formula  symmetry  case  functional  remark  result  experimental value
Ga₈N₇P  Cm  neutral Ga vacancy (site 4 of 6), 32-atom cell  r²SCAN  -  calculated widest gap near the Fermi level 0.504 eV; calculated gap between filled and empty levels 0.000 eV  -
La₃O₆Sc  R3̄  neutral Sc vacancy (site 1 of 2), 40-atom cell  PBEsol  -  calculated widest gap near the Fermi level 4.022 eV; calculated gap between filled and empty levels 0.000 eV  -
Cs₂GeSe₃  C2/m  neutral Se vacancy (site 3 of 3), 36-atom cell  HSE06  -  calculated widest gap near the Fermi level 2.180 eV; calculated gap between filled and empty levels 2.180 eV  -
NbReSe₈W₂  Imm2  -  HSE06  -  calculated widest gap near the Fermi level 1.237 eV; calculated gap between filled and empty levels 1.237 eV  -
ordered In₀.₇₅Ga₀.₂₅As  Cm  -  HISS  -  calculated widest gap near the Fermi level 0.743 eV; calculated gap between filled and empty levels 0.743 eV  In0.75Ga0.25As (alloy, F-43m): band gap = 0.57 eV (12 K, band-to-band photoluminescence peak)
Cs2ZrSe3  Cmcm  -  HSE06  -  calculated widest gap near the Fermi level 2.225 eV; calculated gap between filled and empty levels 2.225 eV  -
Cs4HClBr2  P2/m  -  r2SCAN+D4  -  calculated widest gap near the Fermi level 3.690 eV; calculated gap between filled and empty levels 3.690 eV  -
AgIn₅S₄Se₄  P4̄2m  -  GW (G0W0@r2SCAN)  -  calculated widest gap near the Fermi level 1.078 eV; calculated gap between filled and empty levels 1.078 eV  -
ordered In₀.₃₇₅Ga₀.₁₂₅Al₀.₅P  Pm  -  r²SCAN  -  calculated widest gap near the Fermi level 1.634 eV; calculated gap between filled and empty levels 1.634 eV  -
ordered Mg₀.₂Cd₀.₈S₀.₆Se₀.₄  Cm  -  HSE06  -  calculated widest gap near the Fermi level 2.112 eV; calculated gap between filled and empty levels 2.112 eV  -
CuHfInSe₄  Imma  neutral In vacancy, 28-atom cell  LDA  -  calculated widest gap near the Fermi level 0.228 eV; calculated gap between filled and empty levels 0.000 eV  -
hexagonal diamond elemental silicon  -  -  HSE06  -  calculated widest gap near the Fermi level 1.112 eV; calculated gap between filled and empty levels 1.112 eV  band gap = 1.2 eV (4-layer polytype, optical transmission)
Ga₇P₅Sb₂  Cm  -  HSE06  -  calculated widest gap near the Fermi level 0.533 eV; calculated gap between filled and empty levels 0.533 eV  -
AlKO₄Si  I4̄  Ge dopant on an Al site, 1 in 4  r²SCAN  -  calculated widest gap near the Fermi level 3.542 eV; calculated gap between filled and empty levels 0.589 eV  -
ordered Ga₀.₈₇₅Al₀.₁₂₅As  Cm  neutral As vacancy (site 8 of 8), 48-atom cell  PBE0  -  calculated widest gap near the Fermi level 0.262 eV; calculated gap between filled and empty levels 0.000 eV  -
HfZrS2Se2  -  P substituting for Se (site 1 of 4) in a sheet, 1 in 12  HSE06  -  calculated widest gap near the Fermi level 1.365 eV; calculated gap between filled and empty levels 0.000 eV  -
CsAlF4  P-62m  Zn substituting for Al, 1 in 6  HSE06  -  calculated widest gap near the Fermi level 7.433 eV; calculated gap between filled and empty levels 1.594 eV; net spin moment of the cell 1 μB; largest spin moment on one atom 0.292 μB  -
Al₉Ga₁₂Ge₂P₁₉  P1  close pair  r2SCAN+rVV10  -  calculated widest gap near the Fermi level 0.888 eV; calculated gap between filled and empty levels 0.331 eV  -
LaS₄Tl₂Y  P2/m  neutral La-on-Tl antisite (site 1 of 2), 32-atom cell  HSE06  doubtful: the moment doesn't fit the electron count, so bands are partly filled on this k-mesh  calculated widest gap near the Fermi level 1.750 eV; calculated gap between filled and empty levels 0.000 eV; net spin moment of the cell 1 μB; largest spin moment on one atom 0.251 μB  -
Ga5Al2N7  Imm2  -  evGW0@r2SCAN  -  calculated widest gap near the Fermi level 3.817 eV; calculated gap between filled and empty levels 3.817 eV  -
HgINO₃  Pnma  neutral Cu interstitial, 48-atom cell  HSE06+D3(BJ)  -  calculated widest gap near the Fermi level 1.385 eV; calculated gap between filled and empty levels 1.011 eV; net spin moment of the cell 1 μB; largest spin moment on one atom 0.198 μB  -
Bi₃InS₆  Cmc2₁  -  HSE06  -  calculated widest gap near the Fermi level 2.095 eV; calculated gap between filled and empty levels 2.095 eV  -
In3GaAl3P7  Cm  neutral P vacancy (site 7 of 7), 42-atom cell  HSE06  -  calculated widest gap near the Fermi level 0.477 eV; calculated gap between filled and empty levels 0.000 eV  -
Co2P2O7  C2/m  -  HSE03  -  calculated widest gap near the Fermi level 4.109 eV; calculated gap between filled and empty levels 4.109 eV; largest spin moment on one atom 2.725 μB  -
zinc molybdenum oxide (ZnMoO₄)  P2/c  Cu dopant on a Zn site, 1 in 4  HSE06  doubtful  calculated widest gap near the Fermi level 2.886 eV  undoped ZnMoO4 (wolframite, P2/c): band gap = 3.22 eV
β-selenious anhydride  -  Ti dopant on a Se site (site 2 of 2), 1 in 8  rVV10  -  calculated widest gap near the Fermi level 2.689 eV; calculated gap between filled and empty levels 2.689 eV  -
Ca₂O₃V  C2/m  Zr dopant on a vanadium site, 1 in 8  HSE06  -  calculated widest gap near the Fermi level 1.128 eV; calculated gap between filled and empty levels 0.955 eV; net spin moment of the cell 1 μB; largest spin moment on one atom 2.399 μB  -
ordered AlP₀.₁₂₅As₀.₃₇₅Sb₀.₅  Pm  -  SOGGA  -  calculated widest gap near the Fermi level 0.486 eV; calculated gap between filled and empty levels 0.486 eV  -
B-gadolinium sesquioxide  -  -  HSE06  -  calculated widest gap near the Fermi level 5.141 eV; calculated gap between filled and empty levels 5.141 eV; largest spin moment on one atom 6.847 μB  optical gap = 5.1 eV (roughly, at an unstated temperature, by electron energy-loss spectroscopy, on a thinned polycrystal)
Ca3ZnO4  Pmn21  neutral O vacancy (site 2 of 3), 32-atom cell  GW (G0W0@PBEsol)  -  calculated widest gap near the Fermi level 2.509 eV; calculated gap between filled and empty levels 2.509 eV  -
RbCu2Br3  Cmcm  S substituting for Br (4-fold site), 1 in 12  B3LYP  -  calculated widest gap near the Fermi level 1.865 eV; calculated gap between filled and empty levels 1.517 eV; net spin moment of the cell 1 μB; largest spin moment on one atom 0.200 μB  -
Ba₂Cl₂O₂Zn  C2/m  -  HSE06  -  calculated widest gap near the Fermi level 5.455 eV; calculated gap between filled and empty levels 5.455 eV  -